Task: estimate the GGA-PBEsol result for Ag2B (Pnnm, No. 58) (remark: doubtful: it relaxed to a cell whose proportions differ from the given one's by over 8%).
Answer: calculated E_gap 0.00 eV

Task: estimate the optB88-vdW result for SrBi2ZrO6 (R3, No. 146) (at a pressure of 4 GPa).
Answer: calculated E_gap 3.16 eV

Task: estimate the HSE result for germanium dioxide (GeO2) (Ama2, No. 40).
Answer: calculated E_gap 5.75 eV
In the lab, GeO2 (rutile, P42/mnm) shows a band gap of 4.68 eV (10 K, optical absorption).

Task: estimate the revTPSS result for TiSnTaSe6 (P3m1) (+2% biaxial strain in the (10-10) plane, other dimensions held).
Answer: calculated E_gap 0.00 eV